Calculations on hexagonal Mn3Ni3AsP2 [P-6] (biaxially strained by +2.4% in the (0001) plane) with GGA-PBEsol yield a density of states N(E) averaged over approximately E_F ± 0.2 eV of 0.715 states/eV per atom, a spin polarization near E_F of -62.71 %, a largest on-site spin moment of 2.312 μB, a strain energy per atom of 11.02 meV/atom and a mean biaxial stress (tension positive) of 6.129 GPa.
Calculations on perovskite rubidium manganese fluoride with GGA-PBE yield an average volume per atom of 16 Å³/atom.
Calculations on tetragonal CrVCN [P4/mmm] with GGA-PBEsol yield a density of states N(E) averaged over approximately E_F ± 0.2 eV of 0.867 states/eV per atom, a Fermi velocity averaged over the Fermi surface of 2.913 10⁵ m/s, a spin polarization near E_F of 24.69 %, an isotropic shear modulus μ (Hill approximation) of 167.2 GPa, an isotropic Young's modulus in the Voigt–Reuss–Hill (VRH) scheme of 421.8 GPa and a C11 of 472.4 GPa.
With DFT-LDA, we obtain for Cu2InGaS4 [I-4] (-1.5% biaxial strain in the (001) plane) (remark: doubtful: the gap is so narrow that the bands may be inverted) a hole effective mass (harmonic mean over directions) of 0.127 m₀.
With PBE+D3(BJ), we obtain for trigonal ordered In0.5Al0.5N [P3m1] (6 GPa) a frequency of the lowest Γ-point optical mode (negative values denote imaginary frequencies) of 137.5 1/cm.
With GGA-PBE, we obtain for cubic cesium lithium chromate [F-43m] (biaxially strained by -1.5% in the (111) plane) an a-axis length of 8.177 Å, a theoretical density of 3.109 g/cc, a mean nearest-neighbour distance of 1.930 Å, a shortest O–neighbor distance in the first coordination shell of 1.648 Å, a longest O–neighbour distance in the first coordination sphere of 1.655 Å and a lattice strain Δd/d_0 of the (111) planes of 1.133 %.
With GGA-PBE, we obtain for orthorhombic MgSnSb2 [Ima2] a formation enthalpy of -0.1 eV/atom.
With GGA-PBEsol, we obtain for orthorhombic ordered Hf0.5Zr0.5Sn0.5Si0.5O4 [Pmmm] a formation enthalpy of -2.7 eV/atom.
Calculations on tetragonal Tl2Na2PBr [P4mm] (in the Cs2Na2PBr lattice) with MS2 yield a calculated minimum direct band gap of 0.546 eV.
Calculations on beta-brass (CuZn) with optB86b-vdW yield an average volume per atom of 13 Å³/atom. When it is measured, the volume is 12.77 Å³/atom (diffraction).
With PBEsol+SOC, we obtain for rhombohedral antimony ([11-20] axis strained uniaxially by +0.5%) (remark: doubtful) a density of states N(E) averaged over approximately E_F ± 0.2 eV of 0.082 states/eV per atom.
With DFT-LDA, we obtain for rhombohedral PbCd3Te4 [R3m] an average volume per atom of 36 Å³/atom.